Measurements on bulk RuO2 (P42/mnm) find a band gap of 0 eV (a metal, no gap).
Q: What does r2SCAN meta-GGA give for the (001) surface of RuO2 in P42/mnm (7.7 Å film)?
A: The calculated E$_g$ is 0.00 eV.

Task: estimate the DFT (PBEsol) result for the (001) surface plane of Fe (iron) in Fm$\bar{3}$m, #225 (t$_{film}$ = 8.5 Å) (remark: doubtful).
Answer: electronic DOS in a window of about ±0.2 eV centered on the Fermi energy 2.261 states/eV per atom

Task: estimate the PET-OMat-S (machine-learned potential) result for OsFe$_3$C$_4$ in R3, #146.
Answer: V/N 9.0 Å³/atom

Q: What does DFT (PBEsol) give for the (100) surface plane of Nb$_2$CO$_2$Se in P2$_1$, #4 (t$_{film}$ = 10.9 Å)?
A: The average nearest-neighbor distance is 2.018 Å, the z$_{max}$ − z$_{min}$ of the slab's atomic positions is 13.05 Å and the shortest interatomic distance is 1.864 Å.

Task: estimate the rVV10 result for a neutral Ge vacancy in Ge2Sc2Te5 in P-3m1 (36-atom cell, from the pure elements).
Answer: defect formation energy 0.40 eV

Task: estimate the PET-OMat-S (machine-learned potential) result for C$_{\mathrm{N}}$ in ordered Ta$_{0.5}$Nb$_{0.5}$N in P$\bar{6}$, #174 (on 1 of 18 sublattice sites).
Answer: substitutional energy 1.67 eV

Q: What does MACE-MPA-0 (machine-learned potential) give for the (010) surface plane of PtPd$_3$Ni$_2$Si$_3$ in Amm2, #38 (t$_{film}$ = 5.3 Å)?
A: The specific surface energy is 1.70 J m-2.

Task: estimate the r2SCAN meta-GGA result for an isolated sheet of In$_5$GaTe$_6$.
Answer: electron affinity (EA) 3.79 eV